When orthorhombic CuHoO3 in No. 62 is calculated with r2SCAN+U with independent particles and r2SCAN+U's gap, the polarization anisotropy of the absorption onset is 0.06 eV, the electronic contribution to the relative permittivity at the independent-particle level is 11.03, the α at λ = 589 nm is 49.71 per μm and the maximum theoretical power conversion efficiency (PCE) of a solar absorber layer 30 nm thick is 24.0 %. We ran r2SCAN with independent particles and HSE06's gap on hexagonal S6Se2Te2W5 in No. 174 and found that its polarization anisotropy of the absorption onset is 1.14 eV, its electronic contribution to the relative permittivity at the independent-particle level is 12.51, its maximum theoretical power conversion efficiency (PCE) of a solar absorber layer 500 nm thick is 27.2 % and its α at λ = 589 nm is 3.25 per μm. When monoclinic O6TiV2 in No. 8 is calculated with r2SCAN+U with independent particles and r2SCAN+U's gap, the polarization anisotropy of the absorption onset is 0.04 eV, the electronic contribution to the relative permittivity at the independent-particle level is 6.62, the α at λ = 589 nm is 3.29 per μm and the maximum theoretical power conversion efficiency (PCE) of a solar absorber layer 30 nm thick is 5.1 %. We ran r2SCAN+U with independent particles and r2SCAN+U's gap on tetragonal Mo2O6W in No. 136 and found that its polarization anisotropy of the absorption onset is 0.00 eV, its electronic contribution to the relative permittivity at the independent-particle level is 6.88, its α at λ = 589 nm is 9.02 per μm and its maximum theoretical power conversion efficiency (PCE) of a solar absorber layer 30 nm thick is 10.7 %. We ran r2SCAN with independent particles and G0W0's gap on α-dysprosium sesquisulfide (gap: G0W0, wavelength: 589, thickness: 500) and found that its polarization anisotropy of the absorption onset is 0.49 eV, its α at λ = 589 nm is 0.00 per μm, its maximum theoretical power conversion efficiency (PCE) of a solar absorber layer 500 nm thick is 8.3 % and its electronic contribution to the relative permittivity at the independent-particle level is 6.60. In experiments on Dy2S3 (γ, Th3P4-defect structure, I-43d), the electronic permittivity is 7.8. When Na3Cu3SeS2 in Cmcm is calculated with r2SCAN+rVV10 with independent particles and HSE06's gap, the polarization anisotropy of the absorption onset is 2.60 eV, the electronic contribution to the relative permittivity at the independent-particle level is 6.03, the maximum theoretical power conversion efficiency (PCE) of a solar absorber layer 500 nm thick is 31.7 % and the α at λ = 589 nm is 5.53 per μm. When triclinic As7Ge7P24 in No. 2 (gap: HSE06, wavelength: 589, thickness: 500) is calculated with r2SCAN+rVV10 with independent particles and HSE06's gap, the polarization anisotropy of the absorption onset is 1.10 eV, the α at λ = 589 nm is 8.91 per μm, the maximum theoretical power conversion efficiency (PCE) of a solar absorber layer 500 nm thick is 19.0 % and the electronic contribution to the relative permittivity at the independent-particle level is 12.00. When monoclinic CuFeLu2O6 in No. 14 is calculated with r2SCAN+U with independent particles and r2SCAN+U's gap, the polarization anisotropy of the absorption onset is 0.33 eV, the electronic contribution to the relative permittivity at the independent-particle level is 14.30, the α at λ = 589 nm is 12.24 per μm and the maximum theoretical power conversion efficiency (PCE) of a solar absorber layer 50 nm thick is 2.6 %. When trigonal Cu3PO4 (cuprous phosphate) in No. 164 is calculated with r2SCAN with independent particles and HSE06's gap, the polarization anisotropy of the absorption onset is 0.22 eV, the electronic contribution to the relative permittivity at the independent-particle level is 4.47, the maximum theoretical power conversion efficiency (PCE) of a solar absorber layer 500 nm thick is 10.3 % and the α at λ = 589 nm is 0.00 per μm. When monoclinic Be3F6H8Si6 in No. 5 is calculated with r2SCAN with independent particles and HSE06's gap, the polarization anisotropy of the absorption onset is 1.61 eV, the electronic contribution to the relative permittivity at the independent-particle level is 3.32, the maximum theoretical power conversion efficiency (PCE) of a solar absorber layer 500 nm thick is 0.5 % and the α at λ = 589 nm is 0.00 per μm. We ran r2SCAN+U with independent particles and r2SCAN+U's gap on alpha-iron sesquioxide in No. 167 (gap: own, wavelength: 193, thickness: 500) and found that its polarization anisotropy of the absorption onset is 0.01 eV, its α at λ = 193 nm is 103.93 per μm, its maximum theoretical power conversion efficiency (PCE) of a solar absorber layer 500 nm thick is 12.7 % and its electronic contribution to the relative permittivity at the independent-particle level is 6.39. Experiment gives Fe2O3 (R-3c) an electronic permittivity of 6.7 (single crystal, along c, infrared reflectivity). When monoclinic Al3AsSiTe7Zn2 in No. 6 (gap: HSE06, wavelength: 193, thickness: 500) is calculated with r2SCAN with independent particles and HSE06's gap, the polarization anisotropy of the absorption onset is 0.16 eV, the α at λ = 193 nm is 156.66 per μm, the maximum theoretical power conversion efficiency (PCE) of a solar absorber layer 500 nm thick is 15.0 % and the electronic contribution to the relative permittivity at the independent-particle level is 7.93. We ran r2SCAN with independent particles and HSE06's gap on triclinic As4B2GeO13Si in No. 1 (gap: HSE06, wavelength: 589, thickness: 500) and found that its polarization anisotropy of the absorption onset is 0.19 eV, its α at λ = 589 nm is 0.00 per μm, its maximum theoretical power conversion efficiency (PCE) of a solar absorber layer 500 nm thick is 0.0 %, its electronic contribution to the relative permittivity at the independent-particle level is 2.50 and its constringence is 40.1. When monoclinic MgNa2S4Sn in No. 10 is calculated with r2SCAN+rVV10 with independent particles and HSE06's gap, the polarization anisotropy of the absorption onset is 0.42 eV, the electronic contribution to the relative permittivity at the independent-particle level is 5.39, the maximum theoretical power conversion efficiency (PCE) of a solar absorber layer 500 nm thick is 16.1 % and the α at λ = 589 nm is 1.15 per μm. When chalcopyrite silver indium diselenide (gap: HSE06, wavelength: 1550, thickness: 500) is calculated with r2SCAN+rVV10 with independent particles and HSE06's gap, the polarization anisotropy of the absorption onset is 0.17 eV, the α at λ = 1550 nm is 0.00 per μm, the maximum theoretical power conversion efficiency (PCE) of a solar absorber layer 500 nm thick is 28.2 % and the electronic contribution to the relative permittivity at the independent-particle level is 7.62. Measurements on it find an electronic permittivity of 7.2 (chalcopyrite). When orthorhombic Al5Nb3O12 in No. 63 is calculated with r2SCAN+rVV10 with independent particles and HSE06's gap, the polarization anisotropy of the absorption onset is 2.66 eV, the electronic contribution to the relative permittivity at the independent-particle level is 5.88, the maximum theoretical power conversion efficiency (PCE) of a solar absorber layer 500 nm thick is 17.6 % and the α at λ = 589 nm is 0.19 per μm.